First-principles data

| compound | space group | experiment | method | result |
|---|---|---|---|---|
| PtRh | Pmmn | - | DFT-r2SCAN | ρ 17.05 g/cm^3; mean nearest-neighbour distance 2.683 Å; unit-cell parameter a 2.739 Å; b-axis length 3.863 Å; unit-cell edge length c 5.485 Å; minimum nearest-neighbour distance for Rh 2.683 Å |
| NbZr3Hf2N6 | P-62m | - | DFT-r2SCAN | ρ 9.589 g/cm^3; mean nearest-neighbour distance 2.259 Å; unit-cell parameter a 5.436 Å; unit-cell edge length c 5.465 Å; Nb-site bond length averaged over the 6 nearest neighbours 2.251 Å |
| ZnAu2SiSe4 | I-4 | - | DFT-HSE06 | ρ 6.973 g/cm^3; mean nearest-neighbour distance 2.402 Å; unit-cell parameter a 5.870 Å; unit-cell edge length c 11.10 Å; Se-site bond length averaged over the 4 nearest neighbours 2.503 Å |
| iridium(III) oxide | R-3c | - | DFT-r2SCAN | ρ 13.06 g/cm^3; mean nearest-neighbour distance 2.061 Å; unit-cell parameter a 5.233 Å; unit-cell edge length c 13.91 Å; Ir-site bond length averaged over the 6 nearest neighbours 2.077 Å |
| TaGeSi | P4/mmm | - | DFT-r2SCAN | ρ 10.20 g/cm^3; mean nearest-neighbour distance 2.708 Å; unit-cell parameter a 3.325 Å; unit-cell edge length c 8.300 Å; Ta-site bond length averaged over the 10 nearest neighbours 2.734 Å |
| AuKBr2 | P63/mmc | - | DFT-HSE06 | ρ 3.569 g/cm^3; mean nearest-neighbour distance 2.642 Å; unit-cell parameter a 5.273 Å; unit-cell edge length c 15.30 Å; avg. 1NN shell distance (Br site) 2.402 Å |
| LiAu3 | Pm-3m | a = 3.973 Å (diffraction) | DFT-r2SCAN | ρ 15.23 g/cm^3; mean nearest-neighbour distance 2.846 Å; unit-cell parameter a 4.025 Å; Li-site bond length averaged over the 12 nearest neighbours 2.846 Å |
| HfRhPdCu | Pmmm | - | DFT-r2SCAN | ρ 12.62 g/cm^3; mean nearest-neighbour distance 2.680 Å; unit-cell parameter a 3.650 Å; b-axis length 3.925 Å; unit-cell edge length c 4.147 Å; Hf-site bond length averaged over the 12 nearest neighbours 2.766 Å |
| In2Ga2SbAs3 | R3m | - | DFT-r2SCAN | ρ 5.470 g/cm^3; mean nearest-neighbour distance 2.529 Å; unit-cell parameter a 4.249 Å; unit-cell edge length c 41.67 Å; Sb-site bond length averaged over the 4 nearest neighbours 2.674 Å |
| CdZnGeO4 | Pmc21 | - | DFT-r2SCAN | ρ 6.346 g/cm^3; mean nearest-neighbour distance 1.900 Å; unit-cell parameter a 3.332 Å; b-axis length 7.985 Å; unit-cell edge length c 6.184 Å; Zn-site bond length averaged over the 6 nearest neighbours 2.280 Å |
| RbAgAu2Se2 | C2/m | - | DFT-r2SCAN | ρ 6.852 g/cm^3; mean nearest-neighbour distance 2.649 Å; unit-cell parameter a 10.01 Å; b-axis length 6.328 Å; unit-cell edge length c 5.713 Å; β angle of the conventional unit cell 93.99 deg |
| Pb3Fe2Mn | Cmmm | - | DFT-r2SCAN | ρ 10.24 g/cm^3; mean nearest-neighbour distance 2.794 Å; unit-cell parameter a 5.513 Å; b-axis length 9.728 Å; unit-cell edge length c 4.768 Å; Pb-site bond length averaged over the 6 nearest neighbours 2.844 Å |
| silver phosphide | Pmmn | - | DFT-r2SCAN | ρ 8.657 g/cm^3; mean nearest-neighbour distance 2.797 Å; unit-cell parameter a 4.647 Å; b-axis length 5.705 Å; unit-cell edge length c 5.130 Å; P-site bond length averaged over the 12 nearest neighbours 2.884 Å |
| ordered Mg0.4Cd0.6S | I-4m2 | - | DFT-r2SCAN | ρ 3.740 g/cm^3; mean nearest-neighbour distance 2.488 Å; unit-cell parameter a 4.102 Å; unit-cell edge length c 28.83 Å; S-site bond length averaged over the 4 nearest neighbours 2.508 Å |
| Al2Se2S | Cm | - | r2SCAN+D3(BJ) | ρ 3.738 g/cm^3; mean nearest-neighbour distance 2.354 Å; unit-cell parameter a 19.18 Å; b-axis length 3.715 Å; unit-cell edge length c 6.084 Å; β angle of the conventional unit cell 90.69 deg |
| NaGeAs | R3m | - | DFT-r2SCAN | ρ 4.028 g/cm^3; mean nearest-neighbour distance 2.698 Å; unit-cell parameter a 3.779 Å; unit-cell edge length c 17.05 Å; As-site bond length averaged over the 3 nearest neighbours 2.509 Å |
| BiHfZn | P4/nmm | - | DFT-r2SCAN | ρ 11.25 g/cm^3; mean nearest-neighbour distance 2.895 Å; unit-cell parameter a 4.352 Å; unit-cell edge length c 7.059 Å; Zn-site bond length averaged over the 9 nearest neighbours 2.987 Å |
| LiRh6Si4 | P-6m2 | - | DFT-r2SCAN | ρ 7.966 g/cm^3; mean nearest-neighbour distance 2.449 Å; unit-cell parameter a 6.995 Å; unit-cell edge length c 3.624 Å; Li-site bond length averaged over the 12 nearest neighbours 2.987 Å |
| breithauptite (nickel antimonide) | - | density = 8.639 g/cm³ (breithauptite, X-ray density), a = 3.938 Å (breithauptite, NiAs type, X-ray diffraction) | DFT-r2SCAN | ρ 8.752 g/cm^3; mean nearest-neighbour distance 2.584 Å; unit-cell parameter a 3.928 Å; unit-cell edge length c 5.125 Å; Sb-site bond length averaged over the 6 nearest neighbours 2.605 Å |
| ordered SrSe0.75S0.25 | Pm-3m | - | DFT-r2SCAN | ρ 4.269 g/cm^3; mean nearest-neighbour distance 3.111 Å; unit-cell parameter a 6.223 Å; average distance from S to its 6 nearest neighbors 3.111 Å; average distance from Se to its 6 nearest neighbors 3.111 Å |
| ordered Zr1.75Ti0.25N | Imm2 | - | DFT-r2SCAN | ρ 6.557 g/cm^3; mean nearest-neighbour distance 2.207 Å; unit-cell parameter a 6.542 Å; b-axis length 7.659 Å; unit-cell edge length c 7.506 Å; average distance from Zr to its 3 nearest neighbors 2.265 Å |
| K3H3BrCl2I3 | P1 | - | DFT-PBEsol | ρ 2.479 g/cm^3; mean nearest-neighbour distance 2.073 Å; unit-cell parameter a 6.686 Å; unit-cell edge length c 8.673 Å; average distance between each Cl atom and its closest neighbour 1.384 Å; average distance between each Br atom and its closest neighbour 1.552 Å |
| Hg5SSe3Te | R3m | - | DFT-r2SCAN | ρ 7.755 g/cm^3; mean nearest-neighbour distance 2.660 Å; unit-cell parameter a 4.389 Å; unit-cell edge length c 53.88 Å; Hg-site bond length averaged over the 4 nearest neighbours 2.693 Å |
| molybdenum diarsenide | P63/mmc | - | DFT-r2SCAN | ρ 7.126 g/cm^3; mean nearest-neighbour distance 2.445 Å; unit-cell parameter a 3.491 Å; unit-cell edge length c 10.85 Å; Mo-site bond length averaged over the 6 nearest neighbours 2.518 Å |